DFT results

Formula; Space group; Method; Remark; Mean atomic volume [A^3/atom]; measured
LiH; Fm-3m; PBE+D3; -; 7.3; volume 8.45 Å³/atom (diffraction)
La5Si3 (lanthanum silicide); I4/mcm, no. 140; DFT (PBE); -; 27.9; volume 28.05 Å³/atom (diffraction)
SiS2-type BeCl2; -; SCAN; -; 22.9; volume 22.58 Å³/atom (diffraction)
Na2In2GeS6; Cc, no. 9; HSE06 hybrid DFT; -; 26.1; volume 25.07 Å³/atom (293 K, diffraction)
SrHfO3; Pnma; optB86b-vdW; -; 13.7; -
Sm2Mn3Sb4S12; C2/m, no. 12; r2SCAN meta-GGA; -; 22.1; volume 22.05 Å³/atom (293 K, diffraction)
skutterudite LaRu4P12; -; vdW-DF-cx; -; 15.4; -
MnPd intermetallic; Pm-3m, no. 221; PET-OMat (a learned potential that was trained on PBE), at its own relaxed structure and not DFT's; in space group P4/mmm; 15.2; volume 15.63 Å³/atom (diffraction)
Na2Ti6O13 (sodium titanium oxide); C2/m, no. 12; r2SCAN+D4; -; 12.1; volume 12.20 Å³/atom (diffraction)
fluorite-type CoSi2; Fm-3m; r2SCAN+D4; -; 12.4; volume 12.87 Å³/atom (diffraction)
monoclinic ZnAs2; -; DFT (PBE); -; 24.2; volume 23.29 Å³/atom (diffraction)
benitoite (BaTiSi3O9); -; revTPSS; -; 13.6; volume 13.31 Å³/atom (diffraction)
Pr2Te4O11; C2/c, no. 15; B3LYP; -; 16.8; volume 15.30 Å³/atom (diffraction)
Cr5Ge3 (chromium germanide); I4/mcm, no. 140; r2SCAN meta-GGA; -; 14.7; -
Rb3Ta2AsS11; Cc, no. 9; optB86b-vdW; -; 25.7; volume 25.67 Å³/atom (100 K, diffraction)
RhPb intermetallic; P6/mmm, no. 191; MS2; -; 20.5; volume 20.61 Å³/atom (diffraction)